Calculated properties

ZnIrSr2C (space group P4/mmm, #123)
functional: r2SCAN+SOC
formation energy: -0.3 eV/atom

ordered InGaGeTe1.5Se1.5 (space group Amm2, #38)
functional: r²SCAN
formation energy: -0.3 eV/atom

KAgH3 (space group I4/mmm)
functional: PET-MAD-S 1.6 (machine-learned potential)
formation energy: 0.0 eV/atom

tetragonal SiS2 (space group I-42d)
functional: SevenNet-0 (machine-learned potential)
formation energy: -0.6 eV/atom
measured: SiS2 (Ibam): formation enthalpy -0.8658 eV/atom (298 K)

ZnPd7 (space group Fm-3m, #225)
functional: r²SCAN
formation energy: -0.2 eV/atom

zircon-type lutetium orthophosphate (space group I4_1/amd, #141)
functional: PBEsol
formation energy: -3.1 eV/atom
measured: formation enthalpy -1956 kJ/mol, or -3.378 eV/atom (powder, 298.15 K, oxide-melt solution calorimetry)

HgCu2SiS4 (space group I-42m, #121)
functional: PET-MAD-S 1.6 (machine-learned potential)
formation energy: -0.5 eV/atom

Ni2In-type Mg2Sn (space group P63/mmc)
functional: PBEsol+D3
formation energy: -0.1 eV/atom
measured: Mg2Sn (Fm-3m): formation enthalpy -80.4 kJ/mol, or -0.278 eV/atom (298 K, derived from thermodynamic data)

ZnLiNaS2 (space group P3m1, #156)
functional: PET-OMat-S (machine-learned potential)
formation energy: -1.1 eV/atom

Pt3S8 (space group R-3, #148)
functional: r2SCAN-L
formation energy: -0.2 eV/atom

La4Ir4NiPd (space group C2/m)
functional: optB88-vdW
remark: doubtful: it includes the strain energy of another functional's geometry
formation energy: -0.7 eV/atom

ordered Mg0.8Zn0.2O (space group C2/m, #12)
functional: WC
remark: doubtful: it includes the strain energy of another functional's geometry
formation energy: -2.5 eV/atom

AuK3Rb2O2Te (space group Pmm2, #25)
functional: SCAN+rVV10
formation energy: -1.2 eV/atom

ordered Ba0.5Sr0.5ICl (space group R3m, #160)
functional: r2SCAN+D3(BJ)-ATM
formation energy: -2.5 eV/atom

ordered NaTlSe2.5S0.5 (space group Cm, #8)
functional: PET-MAD-S 1.6 (machine-learned potential)
remark: doubtful: it relaxed to a cell whose proportions differ from the given one's by over 8%
formation energy: -0.5 eV/atom

GaSbNP (space group P3m1, #156)
functional: r²SCAN
formation energy: 0.1 eV/atom